- Zr8Cr (I4/mmm): vdW-DF-C09 mean density of states in a window of roughly ±0.2 eV centred on EF 1.534 states/eV per atom
- ClH₃Si (Cmc2₁): HSE06+D3 (remark: doubtful) harmonic average of the effective mass of holes over crystal directions 1.795 mₑ
- Sr2Au10AlGa (P-4m2), -1% uniaxial strain along [001]: PET-OMat-S (machine-learned potential) mean atomic volume 20.2 Å^3/atom
- ordered Al₀.₅Ga₀.₅Sb₀.₇₅As₀.₂₅ (P3m1): PET-OMat-S (machine-learned potential) ΔEf -0.19 eV/atom
- Hf₂CrMn intermetallic (Fm3̄m): r2SCAN bulk elastic modulus 133 GPa
- Sc₄Co₂NiZn intermetallic (R3̄m): HSE06 mean density of states in a window of roughly ±0.2 eV centred on EF 0.522 states/eV per atom, Hill-averaged shear modulus GH 53.24 GPa, Young's modulus E in the Hill approximation 137.9 GPa, elastic constant C11 187.6 GPa, elastic constant C12 79.71 GPa, elastic constant C13 69.68 GPa
- GeSSe (P6₃mc): LDA lowest zone-center optical phonon frequency (negative if imaginary) 32.70 cm^-1
- C₂H₈MgN₂O₄Se₂ (P2₁/c), at 8 GPa: LDA calculated smallest valence-to-conduction band gap at the same k-point 3.378 eV
- ordered Ta₀.₂₅Nb₀.₇₅N (C2/m): r2SCAN ΔEf -1.34 eV/atom
- NbPt (R-3m): PET-OMAD-S (machine-learned potential) Debye temperature from elastic constants 281.0 K
- TaRuCu₃Pt intermetallic (Cc): HISS mean density of states in a window of roughly ±0.4 eV centred on EF 0.501 states/eV per atom
- ZrSnPtSe₆ (zirconium tin platinum selenide) (P3m1), (0001) biaxial strain, ε = +3%: HSE06+D3 mean atomic volume 25.2 Å^3/atom
- Pt5CuZn4 (P4/mmm): PET-OMat-S (machine-learned potential) ΔEf -0.49 eV/atom
- HfPt₂Se₃Te₃ (P31m): rev-vdW-DF2 harmonic average of the effective mass of holes over crystal directions 0.740 mₑ
- NO₂ScZr (I2₁2₁2₁): r2SCAN (remark: doubtful: two programs disagree under PBEsol) ΔEf -2.97 eV/atom
- AsCuIn₂Se₂ (I4̄m2): r2SCAN calculated band gap 0.00 eV
- RuIn₂ intermetallic (P4/mmm): LDA mean density of states in a window of roughly ±0.4 eV centred on EF 0.493 states/eV per atom
- Ga3AlN3P (R3m), -1.5% biaxial strain in the (0001) plane: SevenNet-l3i5+D3(BJ) (machine-learned potential) mean atomic volume 12.6 Å^3/atom
- PuPd₂Si₂ (plutonium palladium silicide) (I4/mmm): LDA ΔEf -0.82 eV/atom
- WMoO6, sheet, +1.6% biaxial strain in its plane: LDA average electron effective mass 0.71 mₑ
- VNi₂Al intermetallic (P4/mmm): vdW-DF-cx mean atomic volume 11.7 Å^3/atom
- V₃Co₇ intermetallic (C2/m), (100) biaxial strain, ε = -0.5%: PBEsol mean density of states in a window of roughly ±0.2 eV centred on EF 0.963 states/eV per atom, E(ε) − E(0) 0.851 meV per atom, direction-averaged in-plane stress σip (positive for tension) -2.565 GPa
- SrAgAs (strontium silver arsenide) (I4₁md): r2SCAN Debye temperature from elastic constants 235.5 K; vs measured: SrAgAs (P63/mmc): Debye temperature 220 K (single crystal, calorimetric, low-temperature Cp/T fit with T^3 and T^5 terms)
- MoPSb (Cmc2₁), (100) biaxial strain, ε = -0.8%: r2SCAN mean atomic volume 17.8 Å^3/atom